Calculated properties

crystal, space group, case, theory, remark, highest-frequency Γ mode without LO–TO splitting [cm^-1], observed
hexagonal Al3NiPtCoZr3, "P-6, no. 174", -, PBEsol, without LO-TO splitting, 332, -
LiNbO3-type TaLiO3, -, "ε_[0001] = +3%, uniaxial", PBEsol, without LO-TO splitting, 891, -
tetragonal Y3Ru2In intermetallic, "P4/mmm, no. 123", "under biaxial strain of +2% in the (110) plane, other dimensions fixed", PBEsol, without LO-TO splitting, 209, -
tetragonal GaCu2BS4, "I-42m, no. 121", -, PBEsol, without LO-TO splitting, 648, -
rhombohedral lithium scandium bismuth oxide (LiSc2BiO6), "R3, no. 146", 8 GPa, PBEsol, without LO-TO splitting, 656, -
RuNO2F6, Cmmm, at 4.5 GPa, rVV10, doubtful: it relaxed to a cell whose proportions differ from the given one's by over 8%; without LO-TO splitting, 2325, -
L10 IrV, "P4/mmm, no. 123", -, optB88-vdW, without LO-TO splitting, 235, -
orthorhombic Al2InNAs2, "Imm2, no. 44", -, PBEsol, without LO-TO splitting, 709, -
trigonal B3As2Sb, "P3m1, no. 156", (10-10)-plane biaxial strain: -2.25%, PBEsol, without LO-TO splitting, 732, -
tetragonal lithium tantalum nitride (LiTaN2), "I-42d, no. 122", -, PBEsol, without LO-TO splitting, 919, -
trigonal Zn2Ga2Sn intermetallic, "P-3m1, no. 164", -, PET-OMat-S (machine-learned potential), without LO-TO splitting, 146, -
AcCuOTe, P4/nmm, +1% biaxial strain in the (001) plane, PBEsol, without LO-TO splitting, 389, -
tetragonal palladium hafnium germanide (Pd2HfGe2), "I4/mmm, no. 139", -, PET-OMat-S (machine-learned potential), without LO-TO splitting, 306, -
tetragonal HfPtZnCu intermetallic, "I-4m2, no. 119", -, PBEsol, without LO-TO splitting, 196, -
BaGeP2S8, C2/m, -, MACE-MPA-0 (machine-learned potential), without LO-TO splitting, 504, -
Hf4PtCo, P4/mmm, -, PBEsol, without LO-TO splitting, 176, -
rhombohedral cesium gold fluoride (CsAuF6), "R-3m, no. 166", -, PET-MAD-S 1.6 (machine-learned potential), without LO-TO splitting, 615, "CsAuF6 (R-3): highest zone-centre phonon 640 cm⁻¹ (powder, infrared absorption)"
tetragonal Li5PO, "P4/mmm, no. 123", -, MACE-MPA-0 (machine-learned potential), without LO-TO splitting, 543, -
orthorhombic tantalum molybdenum arsenide (TaMoAs2), "Imm2, no. 44", -, LDA, without LO-TO splitting, 293, -
tetragonal potassium indium bromide (K3In2Br5), "I4/mmm, no. 139", strained +2.25% in shear between [110] and [001], HSE06, without LO-TO splitting, 133, -
tetragonal NbSiSb, "P4/nmm, no. 129", -, PBEsol, without LO-TO splitting, 377, -
rhombohedral sodium lithium calcium phosphide (Na2Li2CaP2), "R-3m, no. 166", "ε_[1-100] = -0.8%, uniaxial", PBEsol, without LO-TO splitting, 420, -
scheelite-type VLuO4, "I4_1/a, no. 88", (110)-plane biaxial strain: +2.4%, r2SCAN, without LO-TO splitting, 844, unstrained VLuO4 (I41/a): highest zone-centre phonon 830 cm⁻¹ (Raman)
HgCd4STe4, R3m, +0.8% biaxial strain in the (0001) plane, r2SCAN, without LO-TO splitting, 264, -